Calculated properties

Within r2SCAN, orthorhombic La2Ni9Ga (Cmmm, orthorhombic) is found to have a site moments (La) of -0.04 μB. Within r2SCAN+rVV10, trigonal KTlNpCl6 (P-31c, trigonal) is found to have a site moments (Np) of 2.86 μB. Within r2SCAN, tetragonal HfNi8 (I4/mmm, tetragonal) is found to have a site moments (Hf) of -0.11 μB. monoclinic CoIr6B3 (P2_1/m, monoclinic) was studied in r2SCAN, where its site moments (Co) equals 2.10 μB. Within r2SCAN, rhombohedral Mn3RuS6 (R-3, rhombohedral) is found to have a site moments (Ru) of -0.07 μB and a site moments (S) of -0.08 μB. Within r2SCAN+rVV10, monoclinic NiH3IO6·6H2O (Pc, monoclinic) is found to have a site moments (Ni) of 1.70 μB. Ca2MgPuO6 (P21/c) was studied in r2SCAN, where its site moments (Pu) equals 2.02 μB. orthorhombic FePd (Pmma, orthorhombic) was studied in r2SCAN, where its site moments (Fe) equals 3.31 μB and its site moments (Pd) equals 0.37 μB. Experimentally, FePd (CuAuI type, P4/mmm) has an ordered moment of 2.85 μB (for Fe) and an ordered moment of 0.35 μB (for Pd). Ni(VO)2(PO4)2·4H2O (I4/m) was studied in r2SCAN+U, where its site moments (Ni) equals 1.72 μB and its site moments (V) equals 0.73 μB. Within r2SCAN, trigonal ordered Hf0.5Ti0.5Fe2 (P-3m1, trigonal) is found to have a site moments (Hf) of -0.54 μB and a site moments (Ti) of -1.10 μB. monoclinic Eu2RhH7 (C2/c, monoclinic) was studied in r2SCAN, where its site moments (Rh) equals 0.06 μB. monoclinic Tl3AgU2Te6 (C2/m, monoclinic) was studied in r2SCAN+rVV10, where its site moments (U) equals 2.22 μB. rhombohedral MgCrTi(PO4)3 (R3c, rhombohedral) was studied in r2SCAN+U, where its site moments (Cr) equals 2.38 μB. Within r2SCAN, hexagonal Hf2MnCo3 (P6_3/mmc, hexagonal) is found to have a site moments (Hf) of -0.37 μB, a site moments (Mn) of 2.81 μB and a site moments (Co) of 1.30 μB. trigonal RbLiNpCl6 (P-31c, trigonal) was studied in r2SCAN+rVV10, where its site moments (Np) equals 2.86 μB. trigonal Rb2NaNiCl6 (P-3m1, trigonal) was studied in r2SCAN+U+rVV10, where its site moments (Ni) equals 1.37 μB and its site moments (Cl) equals -0.05 μB. rhombohedral Np3AmO8 (R-3m, rhombohedral) was studied in r2SCAN, where its site moments (Am) equals 5.16 μB. Within r2SCAN, hexagonal La10Ga3Sb3 (P-62m, hexagonal) is found to have a site moments (Ga) of -0.06 μB and a site moments (Sb) of -0.03 μB. Within r2SCAN, orthorhombic Cr2CoNi (Pmmm, orthorhombic) is found to have a site moments (Co) of 1.39 μB and a site moments (Ni) of 0.05 μB. Within r2SCAN+U, monoclinic Tl2WF6 (P2_1/c, monoclinic) is found to have a site moments (W) of 0.93 μB. Within r2SCAN, monoclinic Eu(BF4)2 (C2/m, monoclinic) is found to have a site moments (Eu) of 6.83 μB. Within r2SCAN, PaPu4O10 (I4/m) is found to have a site moments (Pa) of 0.08 μB and a site moments (Pu) of 3.84 μB. BaMg30CrO32 (P4/mmm) was studied in r2SCAN+U, where its site moments (Cr) equals 3.15 μB. Mn3Fe2Si3 (P63/mcm) was studied in r2SCAN, where its site moments (Mn) equals 3.20 μB, its site moments (Fe) equals 1.89 μB and its site moments (Si) equals -0.15 μB. Experimentally, Mn3Fe2Si3 (P63/mcm) has an ordered moment of 1 μB (for Mn, 20 K, neutron powder diffraction). Experimentally, Mn3Fe2Si3 (alloy, P63/mcm) has an ordered moment of 0.83 μB (for Fe, 20 K, neutron powder diffraction).